{"formula": "1T-TiTe2", "sg": "P-3m1", "case": "+1% uniaxial strain along [1-100]", "xc": "PBEsol+DMFT", "calculated Eg [eV]": 0.0, "experiment": "unstrained TiTe2 (P-3m1): band gap 0 eV (metallic, no gap)"}
{"formula": "KNa₃Se₂", "sg": "P4̄m2, #115", "xc": "LDA", "calculated Eg [eV]": 1.8}